DFT results

Q: What does r²SCAN give for Pb3CdSe4 in R-3m?
A: The formation energy from the elements is -0.67 eV per atom.

Q: What does PBEsol give for AuAlI4 in I-4?
A: The elastic constant C33 is 18.26 GPa, the elastic constant C44 is 9.63 GPa, the Hill-averaged Poisson ratio is 0.228, the longitudinal sound velocity vl (polycrystalline) is 1.791 km/s, the S-wave velocity of the polycrystalline material is 1.063 km/s and the θD from elastic constants is 104.8 K.

Q: What does WC give for nickel monosilicide in Immm?
A: The density of states within about 0.2 eV of the Fermi energy is 0.511 states/eV per atom and the mean Fermi speed is 4.373 10⁵ m/s.

Q: What does PET-OMat-S (machine-learned potential) give for Ir2TiGa in Fm-3m?
A: The atomic volume is 14.7 A^3/atom.

Q: What does MS0 give for Hf2AuB2 in Cmmm (remark: doubtful: it includes the strain energy of another functional's geometry)?
A: The formation energy from the elements is -0.77 eV per atom.

Task: estimate the PBEsol result for V2Co in I4/mcm.
Answer: compression modulus 225 GPa

Q: What does r²SCAN give for Ag2Al in Cmcm?
A: The resistivity ρ at 300 K is 6.6 uOhm cm.
Experiment gives Ag2Al (P63/mmc) a resistivity of 29.7 μΩ cm (298 K).

Q: What does rigid-ion Morse (force field) give for TiO2 in Ibam?
A: The atomic volume is 16.7 A^3/atom.
Experimentally, TiO2 (P42/mnm) has a volume of 10.41 Å³/atom (diffraction).

Q: What does r2SCAN+rVV10 give for gamma-tellurium dioxide (-3.6% strain along [100], no Poisson relaxation)?
A: The calculated energy band gap is 3.50 eV.
Measurements on unstrained TeO2 (amorphous) find an optical gap of 3.37 eV.

Q: What does SevenNet-l3i5 (machine-learned potential) give for CuGaAl2 in Cmcm?
A: The formation energy from the elements is -0.09 eV per atom.

Task: estimate the HSE06 result for TiPtNiAl in F-43m.
Answer: calculated energy band gap 0.00 eV

Task: estimate the BEEF-vdW result for niobium disulfide in R-3m (pressurized to 0.5 GPa).
Answer: lowest zone-centre optic mode frequency (negative when imaginary) 206.5 cm⁻¹

Task: estimate the optB88-vdW result for CsRbSbF5 in Amm2 (under biaxial strain of -1.6% in the (100) plane).
Answer: atomic volume 20.0 A^3/atom

Q: What does r2SCAN+SOC give for TiMoN2 in P-6?
A: The atomic volume is 10.4 A^3/atom.

Q: What does MS-B86bl give for niobium pentoxide in C2/m (+3% strain along [001], no Poisson relaxation) (remark: doubtful: it relaxed to a cell whose proportions differ from the given one's by over 8%)?
A: The E_strain is 1.196 meV/atom and the uniaxial stress (tension positive) is 1.079 GPa.

Task: estimate the PBEsol result for Sr2BiSbO6 in R-3.
Answer: lowest zone-centre optic mode frequency (negative when imaginary) 73.20 cm⁻¹

Q: What does PBEsol give for KBeSb in P-6m2 (remark: doubtful)?
A: The εs is 10.4.

Task: estimate the r²SCAN result for MgLaCu2Zn2 in P-3m1 (constrained to the MgLaAu2Zn2 lattice) (remark: without LO-TO splitting).
Answer: highest optical phonon frequency at Γ 208 cm⁻¹

Q: What does EAM (force field) give for TiNiPd2 in P4/mmm?
A: The G_Hill is 39.87 GPa, the Hill-averaged Young's modulus is 108.8 GPa, the elastic constant C11 is 158.6 GPa, the elastic constant C12 is 128.8 GPa, the elastic constant C13 is 117.4 GPa and the elastic constant C33 is 165.8 GPa.

Task: estimate the HSE06 result for Na2GeMoN4 in I-4 ([001] axis strained uniaxially by +1.6%).
Answer: calculated energy band gap 2.82 eV

Q: What does PBEsol give for BaCuGaSn2 in I4mm (constrained to the BaPtGaSn2 lattice)?
A: The product of resistivity and electron mean free path along the c direction is 27.75 10⁻¹⁶ Ω m².

Q: What does PBEsol give for W3Ta in Ama2 (remark: doubtful)?
A: The density of states within about 0.2 eV of the Fermi energy is 0.654 states/eV per atom.

Q: What does PET-OMAD-S+D3(BJ) (machine-learned potential) give for pyrochlore Sc2Si2O7 in Fd-3m (at 4 GPa)?
A: The atomic volume is 8.8 A^3/atom.
As measured, Sc2Si2O7 (C2/m) at ambient pressure has a volume of 11.47 Å³/atom (diffraction).

Q: What does AM05+SOC give for NiAs-type niobium monosulfide in P63/mmc?
A: The density of states within about 0.2 eV of the Fermi energy is 0.665 states/eV per atom and the mean Fermi speed is 5.323 10⁵ m/s.

Q: What does PET-OMat-S (machine-learned potential) give for TiNbGaAl in Pmmm (+2% biaxial strain in the (100) plane, other dimensions held)?
A: The lowest zone-centre optic mode frequency (negative when imaginary) is 149.5 cm⁻¹.

Q: What does AM05 give for PbCdSn2Se4 in Pmmm (+3.38% shear strain between [100] and [010])?
A: The E_strain is 1.275 meV/atom and the shear stress τ is 0.492 GPa.

Task: estimate the SevenNet-0 (machine-learned potential) result for Hf2RhAu3 in P4mm (+1% uniaxial strain along [110]).
Answer: lowest zone-centre optic mode frequency (negative when imaginary) 44.86 cm⁻¹

Q: What does r2SCAN+rVV10 give for InAl2Se3 in C2/m?
A: The formation energy from the elements is -0.74 eV per atom.

Q: What does HISS give for α-SnS in Pnma?
A: The calculated energy band gap is 1.54 eV.
Experimentally, it has a band gap of 1.1 eV (herzenbergite, indirect).

Q: What does r2SCAN+D3(BJ) give for Hf2PtSe6 in R-3?
A: The calculated density is 7.805 g/cm^3, the avg. NN distance rNN is 2.577 angstrom, the lattice parameter a is 6.353 angstrom, the c-axis length is 18.73 angstrom and the average nearest-neighbor distance at the 6-coordinate Pt site is 2.554 angstrom.

Q: What does rVV10 give for C2BiO3 in C2/m?
A: The formation energy from the elements is -0.97 eV per atom.

Task: estimate the rMS-RPBEl result for CaSiO2S in P4mm.
Answer: electron effective mass 0.31 mₑ